Calculated properties

With MACE-MPA-0 (machine-learned potential), we obtain for CoAgCu [No. 156] a V/N of 13.8 Å^3/atom.
Calculations on CdHgSSe [R3m] with PW91 yield a V/N of 27.6 Å^3/atom.
With LDA, we obtain for MgSnO2 [No. 99] a V/N of 16.7 Å^3/atom.
Calculations on MoNiP2 [No. 164] (under biaxial strain of +1.6% in the (0001) plane) with MACE-MPA-0 (machine-learned potential) yield a V/N of 13.6 Å^3/atom.
Calculations on TaMoSiN [R3m] (at 1.5 GPa) with GGA-PBE yield a V/N of 12.9 Å^3/atom.
With GGA-PBEsol, we obtain for Rb2PbO3 [No. 63] a V/N of 20.1 Å^3/atom. As measured, Rb2PbO3 (Cmc21) has a volume of 20.34 Å³/atom (diffraction).
Calculations on TaMnCoAl [No. 216] with LDA yield a V/N of 12.4 Å^3/atom.
With PET-OMat-S (machine-learned potential), we obtain for ilmenite-type silver bismuthate (uniaxial strain ε = +2.4% along [0001]) a V/N of 15.6 Å^3/atom. In experiments on unstrained AgBiO3 (R-3), the volume is 14.81 Å³/atom (diffraction).
Calculations on Ba5HoNi3Ag3 [No. 26] with GGA-PBE yield a V/N of 30.6 Å^3/atom.
Calculations on GeWO5 [Amm2] with PET-OMAD-S (machine-learned potential) yield a V/N of 12.4 Å^3/atom.
With MACE-MPA-0 (machine-learned potential), we obtain for MgCd2PAs [No. 156] (uniaxial strain ε = +2.4% along [11-20]) a V/N of 22.3 Å^3/atom.
With GGA-PBE, we obtain for PbVO2Se [P4/mmm] a V/N of 16.1 Å^3/atom.
With PET-MAD-S 1.6+D3(BJ) (machine-learned potential), we obtain for BiSbSeTe2 [No. 160] (uniaxial strain ε = -2.4% along [0001]) a V/N of 31.3 Å^3/atom.
With MACE-MPA-0 (machine-learned potential), we obtain for MoSi7C8 [No. 160] (uniaxial strain ε = +1% along [0001]) a V/N of 10.9 Å^3/atom.
Calculations on NaSnFBr2 [P4/mmm] with PET-MAD-S 1.6 (machine-learned potential) yield a V/N of 30.6 Å^3/atom.
With MACE-MPA-0 (machine-learned potential), we obtain for ordered Mg0.2Zn0.8O [No. 44] a V/N of 12.4 Å^3/atom.
With r²SCAN, we obtain for rock-salt PbTe [Fm-3m] a V/N of 34.9 Å^3/atom. Experimentally, PbTe (Fm-3m) has a volume of 33.90 Å³/atom (diffraction).
Calculations on VCl2Br2 [No. 8] (P = 3 GPa) with PBE+D3(BJ) yield a V/N of 22.5 Å^3/atom.
With r2SCAN+D3(BJ), we obtain for ordered GaSe0.25S0.75 [No. 156] (under biaxial strain of +1% in the (0001) plane) a V/N of 22.7 Å^3/atom.
Calculations on AlB2N3 [No. 8] with rev-vdW-DF2 yield a V/N of 9.3 Å^3/atom.
Calculations on PtHf4C4Sn [No. 156] with PET-OMat-S (machine-learned potential) yield a V/N of 17.7 Å^3/atom.
With GFN1-xTB (tight binding), we obtain for Ti4C3N [Pm-3m] (+1.5% uniaxial strain along [001]) a V/N of 9.7 Å^3/atom.
Calculations on 1T-PtSe2 [P-3m1] (+0.8% biaxial strain in the (0001) plane) with PBE+D3(BJ) yield a V/N of 19.9 Å^3/atom. Experiment gives unstrained PtSe2 (P-3m1) a volume of 20.18 Å³/atom (diffraction).
Calculations on NbPtSe2Te2 [P2/m] (at 0.5 GPa) with PBE+D3(BJ) yield a V/N of 23.7 Å^3/atom.